Calculated properties

[DFT-PBEsol] MoTa2H2 [No. 5]: volume = 11.2 Å³ per atom
[DFT-r2SCAN] SnBrF [P4/nmm]: volume = 22.1 Å³ per atom
[r2SCAN+rVV10] BaK2I4 [No. 122]: volume = 41.0 Å³ per atom
[DFT-r2SCAN] RbGaSe2O8 [No. 150]: volume = 15.7 Å³ per atom
[vdW-DF3-opt2] beta-GaSe: volume = 24.9 Å³ per atom; vs measured: volume 24.24 Å³/atom (diffraction)
[r2SCAN+rVV10] CaB2C4 [No. 38]: volume = 11.3 Å³ per atom
[DFT-r2SCAN] Y2ReOs2Al [C2/m]: volume = 18.2 Å³ per atom
[DFT-r2SCAN] Hg9O [No. 166]: volume = 24.2 Å³ per atom